DFT results

SnGeSiN₄ [Pm, no. 6], -1% biaxial strain in the (001) plane by DFT (PBE) (remark: doubtful) => hole effective mass mh* harmonically averaged over directions 1.724 m₀
ordered Ta₂.₅Nb₀.₅VC₄ [P2/m, no. 10], +1% uniaxial strain along [100] by DFT (r2SCAN) => largest Nb–ligand distance in the first coordination shell 2.223 angstrom, average transverse strain -0.213 %
anti-PbCl2-type cesium selenide by revPBE+D3(BJ) (remark: doubtful: it includes the strain energy of another functional's geometry) => ΔEf -1.08 eV/atom
Cu₂RhPt [R3m, no. 160], on the lattice of PtNiCu2 by DFT (PBE) => DOS near EF (about ±0.2 eV) 0.992 states/eV per atom, average Fermi velocity 3.582 10⁵ m/s
dicopper tin trisulfide [Cm, no. 8], Imm2 order by PET-OMAD-S (machine-learned potential) => E − E(Cc ordering) -0.814 meV per atom
lithium indium diselenide [I4/mcm, no. 140] by DFT (PBEsol) (remark: doubtful: it includes the strain energy of another functional's geometry) => ΔEf -0.71 eV/atom
Al₂CuPt [P2/m, no. 10] by revPBE => DOS near EF (about ±0.2 eV) 0.318 states/eV per atom, average Fermi velocity 7.498 10⁵ m/s
Ti2SnGeO8 [Cmm2], on the lattice of Si2SnGeO8 by TPSS => hole effective mass mh* harmonically averaged over directions 1.434 m₀
Co₆LiB₄ [P6̄m2, no. 187] by DFT (PBE) (remark: doubtful: the average over energy may be far from the value at the Fermi level itself, and can even change the other way) => DOS near EF (about ±0.4 eV) 0.807 states/eV per atom
AlGa₂BP₄ [Pm, no. 6] by DFT (PBEsol) => ρ 3.508 g/cc, average nearest-neighbor distance 2.168 angstrom, lattice parameter a 6.101 angstrom, unit-cell parameter b 3.653 angstrom, unit cell dimension c 6.397 angstrom, angle β between the conventional lattice vectors a and c 90.15 °
ordered Mo₀.₅W₀.₅CrN [P4mm, no. 99] by DFT (PBE) => ρ 10.60 g/cc, average nearest-neighbor distance 2.051 angstrom, lattice parameter a 2.971 angstrom, unit cell dimension c 7.312 angstrom, average distance from the Mo site to its 5 nearest neighbors 2.158 angstrom
ordered Ga₀.₄Al₀.₆Sb₀.₈As₀.₂ [Imm2, no. 44] by DFT (PBEsol) => cell volume per atom 27.7 Å³ per atom
antimony selenide, freestanding sheet, on the lattice of Sb2S3 by DFT-LDA => IP 5.10 eV
TiMoS2Se2 [P3m1], +1.5% biaxial strain in the (0001) plane by GFN1-xTB (tight binding) (remark: doubtful: it relaxed to a cell whose proportions differ from the given one's by over 8%) => E_strain 4.149 meV per atom, avg. in-plane stress (+ = tension) 2.182 GPa
NaPAsI [P4mm, no. 99] by DFT (PBEsol) => bulk modulus B0 16 GPa
Hf₃C₂ [P6₃/mmc, no. 194], at 6 GPa by rSCAN => DOS near EF (about ±0.2 eV) 0.230 states/eV per atom
InAuCl₄ [C2/m, no. 12], at 1 GPa by PBE+D3(BJ) => lattice parameter a 11.38 angstrom, unit-cell parameter b 3.780 angstrom, unit cell dimension c 6.898 angstrom, ρ 5.170 g/cc, average nearest-neighbor distance 2.557 angstrom, minimum first-shell coordination distance d_min of Au 2.677 angstrom
MgNb [Pm3̄m, no. 221] by DFT (PBE) (remark: doubtful: the cell is unstable against strain in DFT) => single-crystal elastic constant C11 40.54 GPa, single-crystal elastic constant C12 124.9 GPa, single-crystal elastic constant C44 65.85 GPa
NbLuSi₂ [Pmc2₁, no. 26] by revPBE => DOS near EF (about ±0.2 eV) 0.264 states/eV per atom
TiIr3Al8 [Cmmm] by DFT (PBE) => cell volume per atom 18.1 Å³ per atom
Ru₂Ba₃O₇ [I4/mmm, no. 139], +2% uniaxial strain along [001] by DFT (PBEsol) => calculated band-gap energy 0.00 eV
ilmenite silver bismuthate, +2.4% uniaxial strain along [0001] by DFT (PBEsol) => DOS near EF (about ±0.2 eV) 0.755 states/eV per atom, E_strain 1.229 meV per atom, axial stress under uniaxial loading (tensile positive) 1.172 GPa
Mo₂WTe₆ [P3m1, no. 156] by rev-vdW-DF2 => cell volume per atom 25.6 Å³ per atom
ordered In₀.₇₅Al₀.₂₅P₀.₇₅As₀.₂₅ [Amm2, no. 38], on the lattice of In3AlP3Sb by DFT (PBE) => DOS near EF (about ±0.2 eV) 0.525 states/eV per atom
Nb₅TaC₆ [P6̄, no. 174], +2% biaxial strain in the (0001) plane by SevenNet-0 (machine-learned potential) => cell volume per atom 12.6 Å³ per atom
B2 PdMn, +0.5% biaxial strain in the (001) plane by DFT (PBEsol) (remark: doubtful: the cells may differ in a second way, such as a distortion that only some of them made, so their differences needn't come from the stated change) => largest local magnetic moment (spin contribution) 3.753 Bohr magnetons [lab value: unstrained PdMn (P4/mmm): ordered moment 4.4 μB (for Mn, neutron diffraction)]
molybdenum, at 1.5 GPa by rev-vdW-DF2 => cell volume per atom 15.6 Å³ per atom [lab value: Mo (Im-3m) at ambient pressure: volume 15.58 Å³/atom (diffraction)]
C [Fd-3m] by AIREBO (force field) (remark: without LO-TO splitting) => highest optical phonon frequency at Γ 1628 cm^-1 [lab value: highest zone-centre phonon 1332 cm⁻¹ (diamond, single crystal, Raman)]
ordered WS₁.₅Se₀.₅, freestanding sheet, +0.5% uniaxial strain along a shortest lattice vector by DFT (PBEsol) => calculated direct band gap 1.822 eV
TlAlF4 [I4/mcm] by DFT (PBE) => cell volume per atom 14.7 Å³ per atom [lab value: volume 14.11 Å³/atom (diffraction)]
ordered CrICl₀.₅Br₁.₅, freestanding sheet, +1% biaxial strain in its plane by DFT (PBE) => largest local magnetic moment (spin contribution) 2.801 Bohr magnetons, E_strain 0.759 meV per atom, mean normal membrane stress (tension positive) 0.375 N/m
CuNaK₃Cl₆ [R3̄m, no. 166] by DFT (r2SCAN) => ρ 2.240 g/cc, average nearest-neighbor distance 2.663 angstrom, lattice parameter a 12.59 angstrom, unit cell dimension c 6.751 angstrom, average distance from the Cu site to its 6 nearest neighbors 2.478 angstrom